DFT (PBEsol) run on MgCdCoAs2O8 [#1], (001)-plane biaxial strain: -0.8% finished: average volume per atom = 12.6 Å3/atom
rev-vdW-DF2 run on MnN2Se2 [#12], parallel spins finished: average volume per atom = 20.4 Å3/atom
DFT (PBEsol) run on ordered BaMnRhAs1.5P0.5 [#5], at a pressure of 4.5 GPa finished: average volume per atom = 18.9 Å3/atom
DFT (PBEsol) run on Sr2Ti2SnO8 [C2/m] finished: average volume per atom = 13.8 Å3/atom
DFT (PBEsol) run on TaRh2 [#12] finished: average volume per atom = 14.8 Å3/atom
DFT (LDA) run on 2H-molybdenum ditelluride, (11-20)-plane biaxial strain: +1.5% finished: average volume per atom = 24.7 Å3/atom [lab value: unstrained MoTe2 (P63/mmc): volume = 24.96 Å³/atom (diffraction)]
DFT (r2SCAN) run on Ta2Pd [I4/mcm] finished: average volume per atom = 17.3 Å3/atom
DFT (PBEsol) run on TlZnCdBO3Cl2 [R3], at 0.5 GPa finished: average volume per atom = 21.9 Å3/atom
r2SCAN+rVV10+SOC run on Nb3Ru5Ni4 [#47] finished: average volume per atom = 13.3 Å3/atom
SevenNet-l3i5 (machine-learned potential) run on Sr3Cu2Zn2As4 [#164] finished: average volume per atom = 22.9 Å3/atom
hybrid DFT (HSE06) run on Rb2CaSe2O8 [R-3m], -0.75% biaxial strain in the (0001) plane finished: average volume per atom = 15.8 Å3/atom
DFT (r2SCAN) run on ordered Cs2Zn0.5Cd0.5SbH [#6], uniaxially strained by -0.5% along [001] finished: average volume per atom = 37.5 Å3/atom
vdW-DF3-opt1 run on MgZn4STe4 [I-4m2] finished: average volume per atom = 27.2 Å3/atom
DFT (r2SCAN) run on UNiSb2 [#129] (remark: not the ground state; doubtful) finished: average volume per atom = 22.4 Å3/atom
PET-MAD-S 1.6 (machine-learned potential) run on Ge4Si7C [#156], (0001)-plane biaxial strain: +1.5% finished: average volume per atom = 19.7 Å3/atom
BEEF-vdW run on V3Cr4 [#148], at a pressure of 7.5 GPa finished: average volume per atom = 11.9 Å3/atom
hybrid DFT (HSE06) run on ordered EuMg0.5Zn0.5Al3 [#21] finished: average volume per atom = 22.0 Å3/atom
DFT (r2SCAN) run on NiIrSn8 [#21] finished: average volume per atom = 22.9 Å3/atom
SevenNet-0 (machine-learned potential) run on ZnSnO2 [#59] finished: average volume per atom = 14.8 Å3/atom
DFT (r2SCAN) run on VMoB3 [#12] finished: average volume per atom = 8.8 Å3/atom
r2SCAN+D3(BJ) run on C9H5N [#2], (001)-plane biaxial strain: -0.75% finished: average volume per atom = 10.7 Å3/atom [lab value: unstrained C9H5N (P-1): volume = 11.57 Å³/atom (173 K, diffraction)]
DFT (PBEsol) run on SnS [P21/m], -1.5% biaxial strain in the (010) plane finished: average volume per atom = 22.5 Å3/atom [lab value: unstrained SnS (Pnma): volume = 24.54 Å³/atom (diffraction)]
DFT (LDA) run on gray arsenic, uniaxially strained by +1% along [1-100] finished: average volume per atom = 20.5 Å3/atom [lab value: unstrained As (R-3m): volume = 21.53 Å³/atom (diffraction)]
DFT (PBEsol) run on Na2PtS2 [#71], uniaxially strained by +1.6% along [010] finished: average volume per atom = 19.9 Å3/atom
DFT (r2SCAN) run on Ge3Sn4C3 [#160] finished: average volume per atom = 19.3 Å3/atom
MACE-MPA-0 (machine-learned potential) run on yttrium zirconate [#12] finished: average volume per atom = 16.9 Å3/atom
SevenNet-0 (machine-learned potential) run on NiVO4 [#13], uniaxially strained by -1.5% along [010] finished: average volume per atom = 10.3 Å3/atom
DFT (PBEsol) run on In5Sn2 [#12], uniaxially strained by +1.5% along [100] finished: average volume per atom = 25.8 Å3/atom
DFT (r2SCAN) run on hexagonal close-packed palladium finished: average volume per atom = 15.1 Å3/atom [lab value: Pd (Fm-3m): volume = 14.75 Å³/atom (diffraction)]
r2SCAN+D3(BJ) run on sulphur dioxide [#135] finished: average volume per atom = 13.7 Å3/atom [lab value: SO2 (Aea2): volume = 18.45 Å³/atom (143 K, diffraction)]
DFT (r2SCAN) run on CrAu3 [Pm-3m], +2% biaxial strain in the (001) plane finished: average volume per atom = 17.3 Å3/atom
DFT (PBEsol) run on cobalt [#223] finished: average volume per atom = 10.6 Å3/atom [lab value: Co (Fm-3m): volume = 11.13 Å³/atom (291 K, diffraction)]